[r²SCAN] TaNb4N5 in Amm2, +0.75% biaxial strain in the (001) plane: mean atomic volume = 11 A^3/atom
[SevenNet-l3i5+D3(BJ) (machine-learned potential)] Ge1 Hf1 O4 in P4̄m2: mean atomic volume = 11 A^3/atom; vs measured: Ge1 Hf1 O4 (I41/a): volume = 10.34 Å³/atom (diffraction)
[GGA-PBE] Cr1 N2 Ta1 in P3̄m1 (remark: doubtful): magnetization M = 0.4 μB/atom
[r²SCAN+D3(BJ)] Mo1 Se1 Te1 in P6̄m2: formation energy per atom = -0.5 eV atom⁻¹